DFT results

Compound; Symmetry; Case; Theory; Result; expt.
ordered Si₀.₅Ge₀.₅; P3m1; uniaxial [112̄0] strain of +1.2%; PBEsol; "energy difference ΔE with respect to the unstrained lattice 1.377 meV atom⁻¹; applied uniaxial stress (σ > 0 for tension) 1.709 GPa"; -
InAlNSb; R3m; uniaxial [11̄00] strain of -1.5%; PBEsol; D(E) averaged from about 0.2 eV below to about 0.2 eV above EF 0.246 states/eV per atom; -
ScAlO₃; Cm; -; PBE; volume per atom 10.8 A^3/atom; ScAlO3 (Pnma): volume = 9.30 Å³/atom (diffraction)
monoclinic HfO₂; P2₁/c; uniaxial [010] strain of +1.6%; PBE; "harmonic average of the effective mass of holes over crystal directions 2.732 m0; energy difference ΔE with respect to the unstrained lattice 2.420 meV atom⁻¹; applied uniaxial stress (σ > 0 for tension) 4.165 GPa"; -